orthorhombic FeRbCl3 (Amm2) by PBE → formation energy from the elements -1.30 eV atom⁻¹
orthorhombic Fe2OF4·2H2O (Cmce) by r²SCAN+U → formation energy from the elements -1.75 eV atom⁻¹
cubic InMnAg2 (Fm-3m) by r²SCAN → formation energy from the elements -0.02 eV atom⁻¹
orthorhombic ferric fluoride (FeF3) (Cmcm) by r²SCAN+U → formation energy from the elements -2.63 eV atom⁻¹ [measured: FeF3 (R-3c): formation enthalpy = -1042 kJ/mol (298 K)]
orthorhombic MnVCsAs2 (Cccm) by r²SCAN+rVV10 → formation energy from the elements -0.65 eV atom⁻¹
orthorhombic RbAs (P2_12_12_1) by HSEsol → formation energy from the elements -0.49 eV atom⁻¹
orthorhombic LuSI (Pmmn) by PBE → formation energy from the elements -1.76 eV atom⁻¹
hexagonal La2O2S (P-3m1) by PBE → formation energy from the elements -3.16 eV atom⁻¹ [measured: formation enthalpy = -1724 kJ/mol (powder, average of compiled experimental values)]
monoclinic Al2Fe3Ag5Se10 (Pm) by r²SCAN → formation energy from the elements -0.47 eV atom⁻¹
tetragonal Au4Cs2SbP (I-4m2) by HSE06 → formation energy from the elements -0.42 eV atom⁻¹
V2BAs (P63/mmc) by PBE → formation energy from the elements -0.52 eV atom⁻¹
tetragonal Pd2NiHf6 (I4/mcm) by PBE → formation energy from the elements -0.40 eV atom⁻¹
Li2GeS3 (Fdd2) by r²SCAN → formation energy from the elements -1.02 eV atom⁻¹
cubic Hg3Se2F2 (I2_13) by HSE06+D3 → formation energy from the elements -0.85 eV atom⁻¹
monoclinic Pd2LiF5 (P2_1/m) by r²SCAN → formation energy from the elements -1.76 eV atom⁻¹
orthorhombic ZrMnCsAsS2 (Cmcm) by r²SCAN+rVV10 → formation energy from the elements -1.34 eV atom⁻¹